With HSE06, we obtain for SnTi2CaO6 (Pmc21) a theoretical band gap of 2.53 eV.
Calculations on SnMg2SiN4 (I-42m) with G0W0 with spin-orbit coupling yield a theoretical band gap of 3.09 eV.
With r²SCAN+rVV10, we obtain for SeF6 (R-3) a theoretical band gap of 5.30 eV.
With HSE06, we obtain for SnDyO3Cl (C2/m) (remark: 4f levels left out) a theoretical band gap of 4.95 eV.
With HSE06, we obtain for InY3S6 (Cmc21) a theoretical band gap of 3.02 eV.
With DD-RSH-CAM with spin-orbit coupling, we obtain for VZn2BiO6 (P-1) a theoretical band gap of 4.98 eV. Experimentally, it has a band gap of 2.4 eV (powder, diffuse reflectance).
With DD-r²SCANH with spin-orbit coupling, we obtain for Ca2Na2TeO6 (C2/m) a theoretical band gap of 6.35 eV.
With r²SCAN+rVV10, we obtain for Ag2CdSnSeS3 (Pc) a theoretical band gap of 0.77 eV.
With HSE06, we obtain for CdCu2Cl4 (I-42m) a theoretical band gap of 2.54 eV.
With HSE06, we obtain for In2Te2Se (Cc) a theoretical band gap of 1.78 eV.
With G0W0 with spin-orbit coupling, we obtain for Ba4CaZr5O15 (P4/mmm) a theoretical band gap of 5.14 eV.
With HSE06, we obtain for RhPrBr (P-3m1) (remark: 4f levels left out) a theoretical band gap of 0.00 eV.
With HSE06, we obtain for ZrY2O5 (Pnma) a theoretical band gap of 4.70 eV.
Calculations on AlGeTe (R-3m) with HSE06 yield a theoretical band gap of 1.30 eV.
With r²SCAN, we obtain for Au3Ca5 (I4/mcm) a theoretical band gap of 0.00 eV.
Calculations on BaRb2O2 (Pbcn) with PBE0 yield a theoretical band gap of 3.29 eV.